Calculated properties

According to PBE+D3(BJ), rhombohedral GaInSeTe [R3m] ((0001) biaxial strain, ε$_∥$ = +2.4%, ε$_⊥$ = 0) (remark: without LO-TO splitting) has a highest phonon wavenumber at q = 0 (without LO–TO splitting) of 240 1/cm.

At the CHGNet 0.3.0 (machine-learned potential) level, a sheet of TaS2 (+2% biaxial strain in its plane) (remark: without LO-TO splitting) shows a highest phonon wavenumber at q = 0 (without LO–TO splitting) of 345 1/cm.

At the revPBE+D3(BJ) level, wurtzite BP [P63mc] (remark: without LO-TO splitting) shows a highest phonon wavenumber at q = 0 (without LO–TO splitting) of 847 1/cm. Experiment gives BP (zinc blende, F-43m) a highest zone-centre phonon of 794 cm⁻¹ (300 K, Raman scattering).

At the PBEsol level, orthorhombic lithium gallium disulfide (LiGaS$_2$) [Pmmm] (remark: without LO-TO splitting) shows a highest phonon wavenumber at q = 0 (without LO–TO splitting) of 355 1/cm.

According to PBE+D3(BJ), rhombohedral ordered InTe$_{0.5}$Se$_{0.5}$ [R3m] (remark: without LO-TO splitting) has a highest phonon wavenumber at q = 0 (without LO–TO splitting) of 206 1/cm.

According to bond-order (force field), wurtzite gallium monoarsenide [P6$_3$mc] ([11$\bar{2}$0] axis strained uniaxially by -1.5%) (remark: without LO-TO splitting) has a highest phonon wavenumber at q = 0 (without LO–TO splitting) of 312 1/cm. When GaAs (P63mc) is measured, the highest zone-centre phonon is 267 cm⁻¹ (nanostructure, Raman scattering at room temperature).

According to PBE, cubic titanium orthosilicate (TiSiO$_4$) [F$\bar{4}$3m] (remark: without LO-TO splitting) has a highest phonon wavenumber at q = 0 (without LO–TO splitting) of 1050 1/cm.

According to PET-OMAD-S (machine-learned potential), tetragonal ordered HgS$_{0.2}$Se$_{0.8}$ [I$\bar{4}$m2] (remark: without LO-TO splitting) has a highest phonon wavenumber at q = 0 (without LO–TO splitting) of 227 1/cm.

According to PBEsol, cubic hafnium monoboride (remark: without LO-TO splitting) has a highest phonon wavenumber at q = 0 (without LO–TO splitting) of 473 1/cm.

According to PBEsol, Hf2ZrTiO8 [Cmmm] (-2.4% biaxial strain in the (010) plane) (remark: without LO-TO splitting) has a highest phonon wavenumber at q = 0 (without LO–TO splitting) of 844 1/cm.

At the LDA level, Mg3As2 [Pn-3m] (remark: without LO-TO splitting) shows a highest phonon wavenumber at q = 0 (without LO–TO splitting) of 367 1/cm.

At the MACE-MPA-0 (machine-learned potential) level, L12 Pt3In [Pm-3m] (remark: without LO-TO splitting) shows a highest phonon wavenumber at q = 0 (without LO–TO splitting) of 162 1/cm.

According to LDA, an isolated sheet of ordered In$_{0.5}$Ga$_{0.5}$S (in the InGaSe$_2$ lattice) (remark: without LO-TO splitting) has a highest phonon wavenumber at q = 0 (without LO–TO splitting) of 302 1/cm.

At the PET-OMAD-S (machine-learned potential) level, AlB2-type niobium diboride [P6/mmm] (remark: without LO-TO splitting) shows a highest phonon wavenumber at q = 0 (without LO–TO splitting) of 764 1/cm.

At the PET-OMat-S (machine-learned potential) level, hexagonal GaLu$_2$P$_3$ [P$\bar{6}$m2] (remark: without LO-TO splitting) shows a highest phonon wavenumber at q = 0 (without LO–TO splitting) of 298 1/cm.

At the PBEsol level, SnSi9 [I-4m2] (+1% uniaxial strain along [001]) (remark: without LO-TO splitting) shows a highest phonon wavenumber at q = 0 (without LO–TO splitting) of 489 1/cm.

According to r²SCAN, Hf2Au [I4/mmm] (remark: without LO-TO splitting) has a highest phonon wavenumber at q = 0 (without LO–TO splitting) of 169 1/cm.

At the LDA level, tetragonal BO$_4$Ta [I4$_1$/amd] (remark: without LO-TO splitting) shows a highest phonon wavenumber at q = 0 (without LO–TO splitting) of 1027 1/cm.

At the MACE-MPA-0+D3(BJ) (machine-learned potential) level, PbGePAs [R3m] (remark: without LO-TO splitting) shows a highest phonon wavenumber at q = 0 (without LO–TO splitting) of 362 1/cm.

According to PBEsol, rhombohedral scandium sesquioxide (Sc$_2$O$_3$) [R$\bar{3}$c] ([0001] axis strained uniaxially by -2%) (remark: without LO-TO splitting) has a highest phonon wavenumber at q = 0 (without LO–TO splitting) of 642 1/cm. Experimentally, unstrained Sc2O3 (Ia-3) has a highest zone-centre phonon of 669 cm⁻¹ (powder, Raman).

According to PBEsol, tetragonal Ba$_2$GaO$_6$Ta [P4/mmm] (remark: without LO-TO splitting) has a highest phonon wavenumber at q = 0 (without LO–TO splitting) of 707 1/cm.

At the PET-OMAD-S (machine-learned potential) level, tetragonal N$_2$Rb [I4/mmm] (in the CsN$_2$ lattice) (remark: without LO-TO splitting) shows a highest phonon wavenumber at q = 0 (without LO–TO splitting) of 1896 1/cm.

At the PET-OMat-S (machine-learned potential) level, rhombohedral CdMg$_2$O$_6$Zn$_3$ [R3] (remark: without LO-TO splitting) shows a highest phonon wavenumber at q = 0 (without LO–TO splitting) of 562 1/cm.

At the PBE+D3(BJ) level, rhombohedral Ga$_4$SSe$_2$Te [R3m] (remark: without LO-TO splitting) shows a highest phonon wavenumber at q = 0 (without LO–TO splitting) of 310 1/cm.

At the SevenNet-0 (machine-learned potential) level, BaSrHfNbO6 [Pmmm] (remark: without LO-TO splitting) shows a highest phonon wavenumber at q = 0 (without LO–TO splitting) of 675 1/cm.

According to PET-OMat-S (machine-learned potential), cubic diindium monoxide (In$_2$O) [Pn$\bar{3}$m] (at 2 GPa) (remark: without LO-TO splitting) has a highest phonon wavenumber at q = 0 (without LO–TO splitting) of 293 1/cm.

According to PBEsol, KLiH2S2 [P-4m2] (at 8 GPa) (remark: without LO-TO splitting) has a highest phonon wavenumber at q = 0 (without LO–TO splitting) of 2419 1/cm.

According to PBE+D3(BJ), O1-nickel(IV) oxide ((0001) biaxial strain, ε = +1%) (remark: without LO-TO splitting) has a highest phonon wavenumber at q = 0 (without LO–TO splitting) of 618 1/cm.

According to r²SCAN, orthorhombic ordered GaP$_{0.25}$As$_{0.75}$ [Amm2] ((001) biaxial strain, ε = -3%) (remark: without LO-TO splitting) has a highest phonon wavenumber at q = 0 (without LO–TO splitting) of 360 1/cm.

At the PBE level, AlSn [P-6m2] (-4.5% uniaxial strain along [0001]) (remark: without LO-TO splitting) shows a highest phonon wavenumber at q = 0 (without LO–TO splitting) of 230 1/cm.

According to r2SCAN+D3(BJ), YSc2AlN4 [I4/mmm] (remark: without LO-TO splitting) has a highest phonon wavenumber at q = 0 (without LO–TO splitting) of 562 1/cm.

According to PBE+D3(BJ), trigonal GeSSe [P3m1] (remark: without LO-TO splitting) has a highest phonon wavenumber at q = 0 (without LO–TO splitting) of 373 1/cm.